Compound  Space group  Case  Functional  Result  experiment
Nb3AuZn  P213  -  r²SCAN  volume 16.9 Å³ per atom  -
monoclinic LuSe₂  C2/m, monoclinic  temperature: 300  HSE  lattice thermal conductivity along c at 300 K by the Boltzmann equation in HSE06 4.70 W/(m K)  -
orthorhombic LiNbN₂  Pnma, orthorhombic  -  r²SCAN  density 4.50 g/cm³; energy above competing phases -47 meV/atom; cohesive energy 5.54 eV/atom  -
monoclinic La₂W₂O₉  P2₁/c, monoclinic  -  r²SCAN  volume 13.3 Å³ per atom  La2W2O9 (P-1): volume = 13.37 Å³/atom (293 K, diffraction)
orthorhombic La₃Zn₄Ge₄  Immm, orthorhombic  -  r²SCAN  formation energy -0.69 eV per atom  -
rhombohedral IrTe₆I₃  R3̄c, rhombohedral  -  r2SCAN+rVV10  lattice thermal conductivity along a at 300 K by the Boltzmann equation in r2SCAN 0.48 W/(m K); lattice thermal conductivity along b at 300 K by the Boltzmann equation in r2SCAN 0.48 W/(m K); lattice thermal conductivity along c at 300 K by the Boltzmann equation in r2SCAN 1.95 W/(m K); free path beyond which half of the heat is carried at 300 K by the Boltzmann equation in r2SCAN 11.2 nm; mean lattice thermal conductivity with one isotope of each element at 300 K by the Boltzmann equation in r2SCAN 0.97 W/(m K); share of the heat-carrying phonons' scattering that is by four-phonon collisions at 300 K by the Boltzmann equation in r2SCAN 18.0 %  -
orthorhombic BaLuAgSe₃  Cmcm, orthorhombic  -  AMSET (on HSE06's bands)  mobility of electrons in the photodiode 20.4 cm²/(V s); mobility of holes in the photodiode 23.3 cm²/(V s)  -
cubic Zr₃Al₃C(110) surface  Fd3̄m, cubic  -  r²SCAN  surface energy 1.85 J/m²  -